Calculated properties

formula; symmetry; system; theory; remark; result; measured
Ta4HfN4; I4/m; -; DFT (LDA); -; theoretical energy gap 0.00 eV; -
CdBe4Se5; P3m1; -; DFT-PBEsol; -; atomic volume 18.9 Å³ per atom; -
Ga4InAlCu2La2; Pmm2; -; MACE-MPA-0 (machine-learned potential); -; formation energy per atom -0.52 eV atom⁻¹; -
YScO3; Pnma; +0.5% uniaxial strain along [100]; DFT (r2SCAN); -; atomic volume 12.3 Å³ per atom; -
CuSnCl3; Pm; -; hybrid DFT (HSE06); -; formation energy per atom -0.84 eV atom⁻¹; -
Sn6S2SeTe3; Pmmm; -; PET-OMAD-S (machine-learned potential); -; lowest zone-center optical phonon frequency (negative if imaginary) -102.1 cm⁻¹; -
MoIr2Co; Cmcm; +1.5% biaxial strain in the (001) plane; DFT (r2SCAN); -; "maximum distance from Co to its first-shell neighbors 2.747 Å; strain along the (001) plane normal -1.038 %"; -
Ru2CoPt4Ag; P4/mmm; -; HISS; -; net magnetization 1.21 μB/atom; -
CuNiLa2Ge2; P-6m2; -1% biaxial strain in the (0001) plane; BEEF-vdW; -; mean density of states in a window of roughly ±0.2 eV centred on EF 0.504 states/eV per atom; -
Zr5Ge3; P63/mcm; +2% biaxial strain in the (0001) plane; SCAN; -; mean density of states in a window of roughly ±0.4 eV centred on EF 0.494 states/eV per atom; -
Au2SrB2; Fddd; -; vdW-DF3-opt2; -; mean density of states in a window of roughly ±0.2 eV centred on EF 0.384 states/eV per atom; -
AlPt7; Fm-3m; at 4 GPa; DFT-PBEsol; -; theoretical energy gap 0.00 eV; -
Zr2La2S7; Fd-3m; -; DFT-PBEsol; -; hole effective mass (harmonic mean over directions) 0.309 m₀; -
CuCoCl3; Cmc21; -; r2SCAN+D3(BJ); -; formation energy per atom -0.80 eV atom⁻¹; -
D019 GaFe3; P6_3/mmc; +2% uniaxial strain along [0001]; CHGNet 0.3.0 (machine-learned potential); -; "elastic strain energy 1.873 meV/atom; uniaxial normal stress (compression negative) 2.373 GPa"; -
lithium metaarsenite; P2_1/m; -; DFT (LDA); doubtful: it relaxed to a cell whose proportions differ from the given one's by over 8%; lowest zone-center optical phonon frequency (negative if imaginary) 75.49 cm⁻¹; -
GaAg2SbSe4; Cmme; on the lattice of Ag2InSbSe4; DFT (r2SCAN); -; mean density of states in a window of roughly ±0.4 eV centred on EF 0.236 states/eV per atom; -
Pb3C; Cmme; -; DFT (r2SCAN); -; mean density of states in a window of roughly ±0.2 eV centred on EF 0.400 states/eV per atom; -
MgZn4Se2Te3; R3m; -1% uniaxial strain along [11-20]; DFT-PBEsol; -; atomic volume 26.5 Å³ per atom; -
TaPb5Sb3O15; P3m1; -; mBJ; -; hole effective mass (harmonic mean over directions) 5.880 m₀; -
cubic titanium trialuminide; -; -; DFT (LDA); -; theoretical energy gap 0.00 eV; TiAl3 (phase not stated): band gap = 0 eV (metallic, no gap)
C6H6N2O4S; Cc; +0.75% shear strain between [001] and [010]; r2SCAN+D3(BJ); -; theoretical energy gap 2.92 eV; -
Al2TeS4; C2/m; +4.5% shear strain between [010] and [100]; rMS-RPBEl; -; hole effective mass (harmonic mean over directions) 1.040 m₀; -
CdZnSSe; R3m; -; DFT (r2SCAN); -; theoretical min. direct gap 1.265 eV; Cd0.5Zn0.5S0.5Se0.5 (wurtzite, P63mc): band gap = 2.43 eV (film, 300 K, optical transmission)
MoSe2; P-6m2; at 0.5 GPa; HSE06+D3; -; "lattice constant a 3.256 Å; lattice constant c 7.055 Å; mass density 6.509 g/cm³; avg. NN distance rNN 2.504 Å; minimum first-shell coordination distance d_min of Se 2.504 Å; maximum distance from Se to its first-shell neighbors 2.504 Å"; MoSe2 (P63/mmc) at ambient pressure: density = 6.9 g/cm³
TaTi5Sb2; P-4m2; +2% uniaxial strain along [001]; DFT-PBEsol; -; theoretical energy gap 0.00 eV; -
Y4S3O4; Amm2; at 4.5 GPa; DFT (r2SCAN); -; atomic volume 16.2 Å³ per atom; -
chalcopyrite silver thioaluminate; I-42d; at 2 GPa; hybrid DFT (HSE06); -; volumetric strain -2.828 %; -
Ti6Sc2N; Fm-3m; +3% uniaxial strain along [001]; CHGNet 0.3.0 (machine-learned potential); -; "elastic strain energy 1.026 meV/atom; uniaxial normal stress (compression negative) 0.700 GPa"; -
P2SSe2; C2/m; at 0.5 GPa; mTASK; doubtful; electron effective mass 0.32 m₀; -
niobium diarsenide; C2/m; started as C2/m; DFT-PBEsol; -; formation energy per atom -0.60 eV atom⁻¹; -
C6H10S6; C2; at 6 GPa; rVV10; -; atomic volume 10.4 Å³ per atom; -